DFT results

Q: What does r2SCAN give for Ga1 Se2 Tl1 (I4/mcm)?
A: The net magnetic moment is 0.0 μB/atom.

Task: estimate the r2SCAN result for ordered KCd0.5Zn0.5P (Pmmn).
Answer: volume 26 Å³/atom

Task: estimate the r2SCAN result for Na2TaW5N8 (P63/mmc).
Answer: bulk modulus 252 GPa

Q: What does derived from HSE06, and from the study of a defect (r²SCAN, against HSE06's band edges, with one trapped carrier's self-interaction removed) give for Na_{Sr} in Al10 Ga4 O32 Sr12 Te1 (I-4)?
A: The distance of the dopant's acceptor level from the nearer band edge is 1.08 eV.

Q: What does r²SCAN+rVV10 give for the (011) surface plane of B1 Cu3 S3 (Pnma) (remark: perhaps lowered by a distortion)?
A: The surface energy is 0.5 J/m2.

Task: estimate the r²SCAN+U result for Cu1 Na2 O8 V2 (P2_1).
Answer: calculated least direct gap 1.49 eV

Task: estimate the r2SCAN result for B1 C7 Na1 (P1).
Answer: volume 11 Å³/atom

Q: What does r²SCAN+rVV10 give for Cs2Sr3Ti4O11F2 (Fmm2)?
A: The net magnetic moment is 0.0 μB/atom.

Q: What does HSE06 give for Ti16Ge8O47Te (P1)?
A: The volume is 20 Å³/atom.

Q: What does r2SCAN give for NaLa6O9 (R-3m)?
A: The mean surface energy of the equilibrium shape is 0.34 J/m², the share of the equilibrium shape on its main form of face is 69 %, the flatness of the equilibrium shape is 4.62, the elongation of the equilibrium shape is 1 and the formation energy of a 5 nm particle is -3.309 eV per atom.

Q: What does r²SCAN+rVV10 give for α-cristobalite SiO2 (P41212)?
A: The volume is 13 Å³/atom.
In experiments on it, the volume is 14.11 Å³/atom (10 K, diffraction).

Task: estimate the r2SCAN result for Al3 Ga5 O14 Pt1 (P1).
Answer: volume 10 Å³/atom

Q: What does HSE06 give for calcium ferrite-type NaScTiO4?
A: The calculated least direct gap is 4.24 eV.

Q: What does r²SCAN+rVV10 give for Cs3 Ge1 Te3 (C2/c)?
A: The calculated band gap is 1.4 eV.

Q: What does r²SCAN+rVV10 give for Mg2 P6 Se9 Zn16 (C222)?
A: The bulk modulus is 69 GPa.

Q: What does r2SCAN give for Pt1 Sn4 (Ccce)?
A: The volume is 24 Å³/atom.
Measurements on Pt1 Sn4 (Ccce) find a volume of 23.39 Å³/atom (diffraction).